* ZrTiO4 in Pmn21: DFT (PBE) volume 12 Å³/atom
* Ga1 In2 Sb3 in P-3m1: DFT (PBEsol) volume 26 Å³/atom
* Al7 Nb1 Rh3 W1 in P312: DFT (PBE) volume 15 Å³/atom
* 4H-ZnS in P63mc, +0.8% biaxial strain in the (10-10) plane: DFT (PBEsol) volume 19 Å³/atom; vs experiment: unstrained ZnS (4-layer polytype, P63mc): volume 19.81 Å³/atom (diffraction)
* ScZnAlO4 in R3m, -3.6% biaxial strain in the (0001) plane: r2SCAN meta-GGA volume 10 Å³/atom
* Cd1 Mg1 Te2 in I-42d, +1% uniaxial strain along [001]: PET-OMat-S+D3(BJ) (machine-learned potential) volume 34 Å³/atom
* Re1 S2 Sn1 Te2 in Imm2, -0.5% biaxial strain in the (100) plane: r2SCAN meta-GGA volume 28 Å³/atom
* Cu1 Rb5 Se3 in P-62m: DFT (PBE) volume 41 Å³/atom
* Al2 P1 Sb1 in P4/mmm: SevenNet-0 (machine-learned potential) volume 20 Å³/atom
* Hf2 N5 Zr3 in I4/mmm: SevenNet-0 (machine-learned potential) volume 12 Å³/atom
* Nb1 O6 Sr2 Zr1 in P4/mmm: SevenNet-0 (machine-learned potential) volume 14 Å³/atom
* C11b Cr2Al in I4/mmm, +2% uniaxial strain along [110]: CHGNet 0.3.0 (machine-learned potential) volume 13 Å³/atom
* Ge1 Sb1 Sc1 Se4 in I-4m2: PET-OMat-S (machine-learned potential) volume 25 Å³/atom
* tetragonal SnO, -2.4% biaxial strain in the (001) plane: PBE+D3(BJ) volume 17 Å³/atom; vs experiment: unstrained SnO (P4/nmm): volume 18.13 Å³/atom (296 K, diffraction)
* Co8 Mo1 Nb1 Ta2 in P3m1, +2.4% biaxial strain in the (0001) plane: PET-OMat-S (machine-learned potential) volume 13 Å³/atom
* cubic Li3Bi in Fm-3m, +2.4% biaxial strain in the (001) plane: CHGNet 0.3.0 (machine-learned potential) volume 19 Å³/atom
* Fe1 S1 in P4/nmm, +1.6% biaxial strain in the (001) plane: PBE+D3(BJ) volume 16 Å³/atom; vs experiment: unstrained Fe1 S1 (P4/nmm): volume 17.03 Å³/atom (298 K, diffraction)
* Ni1 Sn8 Zn1 in C222, +1.5% biaxial strain in the (100) plane: DFT (PBE) volume 25 Å³/atom
* As2 Ga1 In2 P1 in Imm2: PET-OMat-S (machine-learned potential) volume 26 Å³/atom
* CuPt-ordered GaAlAs2: DFT (PBEsol) volume 23 Å³/atom
* L10 NiCu in P4/mmm: DFT (PBEsol) volume 11 Å³/atom
* Mo2 S1 Se2 Te1 in P3m1, at 8 GPa: PET-OMAD-S+D3(BJ) (machine-learned potential) volume 17 Å³/atom
* HT-clinoenstatite MgSiO3, -2% uniaxial strain along [010]: rigid-ion Morse (force field) volume 11 Å³/atom; vs experiment: unstrained MgSiO3 (Pbca): volume 10.42 Å³/atom (diffraction)
* I-AuBr, -1.5% biaxial strain in the (001) plane: MACE-MPA-0+D3(BJ) (machine-learned potential) volume 28 Å³/atom; vs experiment: unstrained AuBr (I41/amd): volume 27.85 Å³/atom (diffraction)
* matlockite-type BaFCl, at 1 GPa: PBEsol+D3 volume 22 Å³/atom; vs experiment: BaFCl (P4/nmm) at ambient pressure: volume 23.25 Å³/atom (diffraction)
* Al3 Ga1 O6 in R-3: DFT (PBE) volume 9 Å³/atom
* Ta2NbSi6 in C222: MACE-MPA-0 (machine-learned potential) volume 15 Å³/atom
* Cd1 Pb1 S2 in R3m: PET-OMAD-S (machine-learned potential) volume 29 Å³/atom
* Co1 Fe6 Mn1 in Pmm2, at 12 GPa: CHGNet 0.3.0 (machine-learned potential) volume 10 Å³/atom
* Al1 N2 Sc1 in Pna2_1, -1.5% biaxial strain in the (100) plane: SevenNet-0 (machine-learned potential) (remark: doubtful: it relaxed to a cell whose proportions differ from the given one's by over 8%) volume 12 Å³/atom
* Co3Au3PdZn in P4mm: MACE-MPA-0 (machine-learned potential) volume 15 Å³/atom
* Ga5 In1 N6 in P3m1: MACE-MPA-0 (machine-learned potential) volume 12 Å³/atom